Simulation summary

AlPt4Sc (I4/mmm)
functional: DFT (r2SCAN)
net magnetic moment μ: 0.00 μB per atom

Pa2N3Te (P4/nmm)
functional: DFT (r2SCAN)
net magnetic moment μ: 0.00 μB per atom

ordered Ni2Ge0.5Si0.5 (Pmn2_1)
functional: DFT (r2SCAN)
ρ: 8.35 g cm⁻³
formation energy ΔEcp relative to the most competing phases: 18 meV atom⁻¹
E_coh: 4.91 eV atom⁻¹
density of states at the Fermi level: 0.48 per eV per atom

Ni4Hf3Si4(0 1 5) (Immm), nonmagnetic calculation
functional: DFT (r2SCAN)
surface formation energy: 2.22 J/m^2

Cu3NiW2Ti2Sc (I4mm)
functional: r²SCAN, from the Fermi surface
direction-averaged plasma frequency: 3.54 eV

La3CAs(2 0 3) (Pnma)
functional: DFT (r2SCAN)
work function: 2.83 eV

Ti2GeSi2Te (P4mm)
functional: DFT (r2SCAN)
heat of formation: -0.52 eV atom⁻¹

InPS4 (I-4)
functional: hybrid DFT (HSE06)
computed minimum direct energy gap: 3.68 eV
bandgap calculated with spin–orbit coupling (SOC): 3.58 eV
ρ: 2.98 g cm⁻³
formation energy ΔEcp relative to the most competing phases: -16 meV atom⁻¹
observed: band gap 3.44 eV, density 3.177 g/cm³ (tetragonal, calculated from X-ray cell)

Hf3WMo(PO4)6 (R3)
functional: r²SCAN+U
ρ: 4.73 g cm⁻³
formation energy ΔEcp relative to the most competing phases: 34 meV atom⁻¹

TlAgF2 (Pnma), (210) surface
functional: DFT (r2SCAN)
surface formation energy: 0.21 J/m^2

ScNbSi2O8 (I-4m2)
functional: DFT (r2SCAN)
net magnetic moment μ: 0.00 μB per atom

K9BaOC4N8F (P2)
functional: DFT (r2SCAN)
shear modulus μ: 14 GPa
modulus of elasticity: 37 GPa

InMnNi2 (Fm-3m)
functional: DFT (r2SCAN)
heat of formation: -0.20 eV atom⁻¹
observed: formation enthalpy -0.254 eV per atom (give or take 0.021, by direct reaction calorimetry)

WAg2Te4 (I-42m)
functional: DFT (r2SCAN)
net magnetic moment μ: 0.00 μB per atom

Sn15HgS16 (Cmc2_1)
functional: r²SCAN+rVV10
ρ: 5.24 g cm⁻³
formation energy ΔEcp relative to the most competing phases: 21 meV atom⁻¹
E_coh: 3.67 eV atom⁻¹

TaLaO4 (Pna2_1)
functional: r²SCAN, of the electrons alone, at long wavelengths
n_max − n_min: 0.061
refractive index n: 2.171